Formula; Space group; System; observed; Theory; Result
Cs2CaSn4; C2/c; -; -; r2SCAN; "calculated density 4.21 g/cm^3; E_compound − E_competing phases 57 meV per atom; cohesive energy E_c 2.77 eV per atom"
K₂CuAs; Cmcm; -; -; HSE06; calculated direct band gap 2.00 eV
BaMnNiAs₂; P4/nmm; -; -; PBE; "largest atom-resolved magnetic moment 3.38 μ_B; magnetisation μ_0M 0.00 T; absolute DOS spin polarization at E_F 0.0 %; energy by which FM order is favored over the best competing order -283 meV per magnetic atom"
Zn₂Al₂TaN₅; P2₁; -; -; r2SCAN; magnetic moment per atom 0.0 μB/atom
Ti₂MnFeCo₄; P4/mmm; -; -; r2SCAN; "calculated density 7.37 g/cm^3; E_compound − E_competing phases 3 meV per atom; cohesive energy E_c 4.87 eV per atom; electronic density of states at the Fermi level N(E_F) 0.36 per eV per atom"
Ta₂FeCo₃Al₂; P-4m2; -; -; r2SCAN; mean atomic volume 13 Å³ per atom
TiFeP; Pnma; -; -; PBEsol; magnetic moment per atom 0.0 μB/atom
H₂Si₂O₃; P321; -; H2Si2O3 (R-3): volume = 13.20 Å³/atom (diffraction); PBE; mean atomic volume 18 Å³ per atom
K2CS3; C2/c; -; -; r2SCAN; formation enthalpy -0.7 eV per atom
CsMnCl₄; R-3; -; -; PBE; calculated band gap 1.7 eV
Li₂CaPb; Fm-3m; -; -; HSE06; calculated band gap 0.0 eV
Y₃Pt₃Ga₈; C2/m; -; -; r2SCAN; mean atomic volume 18 Å³ per atom
CsTaF₆; F-43m; -; -; r2SCAN; "calculated density 3.59 g/cm^3; E_compound − E_competing phases 54 meV per atom; cohesive energy E_c 5.22 eV per atom"
Bi₂NiFeO₆; Pc; -; -; r2SCAN+U; formation enthalpy -1.3 eV per atom
Cs₂PtBi₂; Cmmm; spin-paired calculation; -; r2SCAN+rVV10; formation enthalpy -0.4 eV per atom
WBO₄; I4₁/a; -; -; r2SCAN; formation enthalpy -2.1 eV per atom